Calculations on CdZnO₂ [P4/mmm, #123] with PBEsol yield a mean atomic volume of 11.6 A^3/atom.

With PET-OMat-S+D3(BJ) (machine-learned potential), we obtain for a sheet of Ga2SeS (two layers, parallel, S over Se) an adhesion energy between the two layers of 0.192 J/m2.

Experiment gives Li3OBr (Pm-3m) a volume of 13.35 Å³/atom (diffraction). With r²SCAN, we obtain for antiperovskite Li₃OBr [Pm3̄m, #221] a mean atomic volume of 12.4 A^3/atom.

Measurements on PdSi (Pnma) find a formation enthalpy of -0.299 eV/atom (298 K). With rVV10, we obtain for MnP-type PdSi [Pnma, #62] (remark: doubtful: it includes the strain energy of another functional's geometry) a formation energy per atom of -0.40 eV per atom.